Calculated properties

## ordered Sr₀.₅Ca₀.₅PtGeSi₂ in #38
HISS results
V/N: 18.5 Å³/atom

## Ru2NiAl3 in P-3m1, at 7.5 GPa
r²SCAN results
V/N: 12.3 Å³/atom

## ordered AlAs₀.₄P₀.₆ in #160
r2SCAN+D4 results
V/N: 21.3 Å³/atom

## AgBaS₂ScSe in #63
r²SCAN results
longest Se bond length in the first coordination shell: 2.794 Å

## ordered InAs₀.₂Sb₀.₈ in #160, at the lattice parameters of Ga₅AsSb₄
AM05 results
calculated energy gap: 0.00 eV

## Ba₄CoCuO₆ in #12
r²SCAN results
V/N: 17.4 Å³/atom

## CsRb2AgF4 in Imm2
r²SCAN results
mass density: 4.630 g/cm3
⟨dNN⟩: 2.524 Å
unit-cell parameter a: 3.812 Å
b-axis length: 6.752 Å
c lattice constant: 13.60 Å
mean nearest-neighbour (NN) distance of cesium for a coordination number of 6: 2.903 Å

## C₂CdN₄Sr in #166, superlattice period 1 + 1
optB88-vdW results
remark: doubtful
harmonic mean of the directional hole effective masses: 0.944 m0

## magnesium boron nitride in #123
r2SCAN0 results
calculated energy gap: 2.29 eV

## Li₃Zn in #123
DFT-LDA results
formation energy from the elements: -0.07 eV atom⁻¹

## B₂NP in #122, pressurized to 1.5 GPa
HSE results
calculated energy gap: 3.43 eV

## Na2In3Br4Cl in C2/m
PET-MAD-S 1.6 (machine-learned potential) results
V/N: 31.3 Å³/atom

## cadmium diphosphide in #194
MACE-MPA-0 (machine-learned potential) results
remark: doubtful: it relaxed to a cell whose proportions differ from the given one's by over 8%; without LO-TO splitting
highest phonon wavenumber at q = 0 (without LO–TO splitting): 441 cm^-1
measured: CdP2 (P43212): highest zone-centre phonon 465.7 cm⁻¹ (single crystal, infrared reflectance)

## C₂HfNbW in #160
SevenNet-0 (machine-learned potential) results
remark: without LO-TO splitting
highest phonon wavenumber at q = 0 (without LO–TO splitting): 555 cm^-1

## IrRuW₂ in #139
SevenNet-l3i5 (machine-learned potential) results
second-order elastic constant C44: 141.7 GPa
ν (Hill average): 0.363
vL (polycrystal): 4.992 km/s
vt (polycrystal): 2.318 km/s
Debye temperature ΘD from the average sound velocity: 313.6 K

## Be₄CdTe₅ in #119, uniaxial [001] strain of +1.6%, laterally clamped
HSE results
remark: doubtful: the k-points may have missed a band edge, or a crossing of bands
calculated energy gap: 2.56 eV

## Ba2CdF6 in Immm
r2SCAN+rVV10 results
me*: 0.57 m0

## WF3 in C2/m, +1.6% biaxial strain in the (001) plane
rVV10 results
remark: without LO-TO splitting
highest phonon wavenumber at q = 0 (without LO–TO splitting): 556 cm^-1

## MoNi in #51
PET-MAD-S 1.6 (machine-learned potential) results
V/N: 12.9 Å³/atom

## InNbO4 in P2/c, +1.5% shear strain between [100] and [010]
HSE results
calculated energy gap: 4.87 eV

## ordered Cd₀.₆Zn₀.₄Se₀.₆S₀.₂Te₀.₂ in #8, uniaxially strained by +2% along [010]
vdW-DF3-opt1 results
calculated energy gap: 0.32 eV

## ordered Ga₀.₅Al₀.₅As in #12, at the lattice parameters of GaAlP₂
vdW-DF-C09 results
remark: doubtful: the gap is so narrow that the bands may be crossed or inverted
calculated energy gap: 0.12 eV

## AgLaPt₂Tl₂ in #66
HSE results
calculated energy gap: 0.00 eV

## PdNiGeSi in Pmc21
r²SCAN results
room-temperature resistivity: 15.5 uOhm cm

## GeP2 in Pa-3
rev-vdW-DF2 results
electronic density of states near the Fermi level (within about 0.4 eV): 0.295 states/eV per atom

## hexagonal gallium nitride, +2% isotropic strain within the (10-10) plane
GGA-PBEsol results
lowest zone-centre optic mode frequency (negative when imaginary): 135.7 cm^-1
average high-frequency dielectric constant: 6.099
direction-averaged n(0): 2.470
measured: unstrained GaN (wurtzite, P63mc): electronic permittivity 5.35 (high-frequency), refractive index 2.5

## AgNi in #166
DFT-LDA results
remark: doubtful
net magnetic moment μ: 0.28 Bohr magnetons per atom

## Ga₄N₃Sb in #156
GGA-PBEsol results
V/N: 15.2 Å³/atom

## B₂NiY in #38
MACE-MPA-0 (machine-learned potential) results
lowest zone-centre optic mode frequency (negative when imaginary): 136.0 cm^-1

## LiMgPtSn in #216
revTPSS results
electronic density of states near the Fermi level (within about 0.2 eV): 0.266 states/eV per atom
average vF: 9.895 10⁵ m/s

## ordered Hf₂Nb₂Al₀.₅In₀.₅ in #65
r²SCAN results
V/N: 19.7 Å³/atom

## AgCd₂GaS₄ in #121
PET-OMat-S (machine-learned potential) results
remark: without LO-TO splitting
highest phonon wavenumber at q = 0 (without LO–TO splitting): 315 cm^-1